When CdAg2SiS4(100) surface (I-42m, No. 121) (11.0 Å film) is calculated with DFT (LDA) (remark: doubtful: it includes the strain energy of another functional's geometry), the surface energy is 0.80 J/m2.

When the (100) surface of AgPbSeF (P4/nmm) (6.1 Å film) is calculated with DFT-HSE06, the calculated smallest direct gap is 1.170 eV.

When undoped CdCu2SiS4 (wurtz-stannite, Pmn21) is measured, the band gap is 2.45 eV (300 K, indirect). We ran DFT-HSE06 on a Ca atom occupying a Cd lattice site in wurtzite-stannite CdCu2SiS4 (1 in 4) and found that its calculated widest gap near the Fermi level is 2.458 eV and its calculated gap between filled and empty levels is 2.458 eV.

When a neutral Sb-on-Ag antisite in AgPd6Sb (P4/mmm, No. 123) (32-atom cell, from the pure elements) is calculated with MACE-MPA-0 (machine-learned potential), the formation energy is -1.54 eV.

When a 2D sheet of WSeTe (Pmmn, No. 59) (1 layer) is calculated with rVV10, the ionization energy is 4.94 eV.

In the lab, undoped Ru2SrO6 (P-31m) shows a band gap of 0.4 eV (single crystal, 10 K, Ru L3 RIXS). When a Cl atom occupying an O lattice site in Ru2SrO6 (P-31m, No. 162) (1 in 18) is calculated with DFT-HSE06 (remark: doubtful), the calculated widest gap near the Fermi level is 1.041 eV and the calculated gap between filled and empty levels is 1.041 eV.

When a Ta atom occupying an Ir lattice site in Al3Ir (P63/mmc, No. 194) (12.5% Ta) is calculated with DFT-HSE06, the density of states within about 0.4 eV of the Fermi level is 0.127 states/eV per atom.

We ran DFT (LDA) on the neutral Ge self-interstitial in Ga2LaGe2 (P-3m1, No. 164) (30-atom cell) and found that its density of states within about 0.4 eV of the Fermi level is 0.323 states/eV per atom.

We ran DFT-PBEsol on V3SiC(001) surface (Pnma, No. 62) (16.7 Å film) and found that its work function is 4.29 eV.

When undoped LaGaO3 (orthorhombic perovskite, Pnma) is measured, the band gap is 4.4 eV. When a vanadium atom occupying a La lattice site in rhombohedral perovskite lanthanum gallate (1 in 6) is calculated with PBE0 (remark: doubtful), the calculated widest gap near the Fermi level is 4.035 eV.

We ran DFT-HSE06 on a Zn atom occupying a Hg lattice site (site 1 of 2) in Hg2Cd3MgTe6 (P1, No. 1) (1 in 4) and found that its calculated widest gap near the Fermi level is 1.143 eV and its calculated gap between filled and empty levels is 1.143 eV.

When the (110) surface of Sr2CaMg3 (P4/mmm) (5.7 Å film) is calculated with DFT-r2SCAN, the surface energy is 0.52 J/m2.

When a neutral La monovacancy in Co2Rh3La2B4 (Fmmm, No. 69) (33-atom cell) is calculated with DFT-r2SCAN, the mean outward shift of the defect site's first shell of neighbours is -0.029 Å and the largest shift of a host atom is 0.450 Å.

When Ga2Cu4Au5(100) surface (C2/m, No. 12) (12.8 Å film) is calculated with DFT-HSE06, the work function is 4.62 eV.

We ran DFT-HSE06 on GaIn2Sr4(10-11) surface (R-3m, No. 166) (9.5 Å film) and found that its density of states within about 0.2 eV of the Fermi level is 1.107 states/eV per atom.

When neutral interstitial Li in Ti3Cu2O8 (C2/m, No. 12) (26-atom cell) is calculated with M08-SO (remark: not the ground state; doubtful), the calculated widest gap near the Fermi level is 4.257 eV and the calculated gap between filled and empty levels is 4.257 eV.